{"compound": "Li2CaPH", "space_group": "Cmcm", "method": "SevenNet-0 (machine-learned potential)", "V/N [Å³ per atom]": 15.5}
{"compound": "TaFe2Ni2Zn", "space_group": "P-4m2", "system": "2 + 2 superlattice", "method": "MACE-MPA-0 (machine-learned potential)", "V/N [Å³ per atom]": 12.6}
{"compound": "CdY3Al2", "space_group": "P4/mmm", "method": "r2SCAN meta-GGA", "V/N [Å³ per atom]": 24.3}
{"compound": "ScInTeSe", "space_group": "Pc", "system": "2/2 superlattice", "method": "PET-OMat-S (machine-learned potential)", "V/N [Å³ per atom]": 28.5}
{"compound": "Pu2Ir3Rh3B4", "space_group": "P6/mmm", "system": "2/2 superlattice", "method": "DFT (PBEsol)", "V/N [Å³ per atom]": 13.0}
{"compound": "zinc germanium phosphide (ZnGeP2)", "space_group": "R3m", "experiment": "ZnGeP2 (I-42d): volume = 20.05 Å³/atom (diffraction)", "method": "MACE-MPA-0 (machine-learned potential)", "V/N [Å³ per atom]": 20.6}
{"compound": "L12 MnNi3", "space_group": "Pm-3m", "experiment": "volume = 11.60 Å³/atom (diffraction)", "method": "DFT-LDA", "V/N [Å³ per atom]": 10.3}
{"compound": "Hf2FeIr", "space_group": "Fm-3m", "method": "SevenNet-0 (machine-learned potential)", "V/N [Å³ per atom]": 16.7}
{"compound": "CoSeS", "space_group": "Pmn2_1", "method": "MACE-MPA-0 (machine-learned potential)", "V/N [Å³ per atom]": 15.4}
{"compound": "SmCoGe", "space_group": "P4/nmm", "method": "N12", "V/N [Å³ per atom]": 18.8}
{"compound": "cadmium cyanamide (CdCN2)", "space_group": "R-3m", "experiment": "volume = 13.10 Å³/atom (diffraction)", "method": "rVV10", "V/N [Å³ per atom]": 13.6}
{"compound": "Ga3P2As", "space_group": "I-4m2", "method": "HSE06 hybrid DFT", "V/N [Å³ per atom]": 21.1}